DFT results

AuTa (#123) was studied in PET-OMAD-S (machine-learned potential), where its Hill-averaged shear modulus G<sub>H</sub> equals 78.43 GPa, its Hill Young's modulus E<sub>H</sub> equals 208.4 GPa, its elastic stiffness constant C<sub>11</sub> equals 279.7 GPa, its elastic stiffness constant C<sub>12</sub> equals 147.8 GPa, its elastic stiffness constant C<sub>13</sub> equals 168.5 GPa and its elastic stiffness constant C<sub>33</sub> equals 299.9 GPa.
Measurements on LiZnP (F-43m) find a volume of 16.08 Å³/atom (diffraction). Within DFT-PBEsol, LiZnP (F-43m) is found to have an atomic volume of 15.3 Å³ per atom.
Experiment gives RuS2 (Pa-3) a thermal conductivity of 20 W/(m K) (polycrystal, 300 K). pyrite-type RuS<sub>2</sub> (#205) was studied in PET-OMat-S (machine-learned potential), where its directionally averaged lattice thermal conductivity κ<sub>L</sub> at room temperature equals 29.48 W/(m K) and its isotopically pure lattice thermal conductivity κ<sub>pure</sub> at room temperature, averaged over x, y and z equals 31.86 W/(m K).
hexagonal La2O3 (P-3m1) (-3.6% uniaxial strain along [0001]) was studied in DFT-PBEsol, where its hole eff. mass (directional harmonic avg.) equals 1.660 m0, its strain energy equals 5.828 meV per atom and its uniaxial stress σ (positive in tension) equals -3.113 GPa.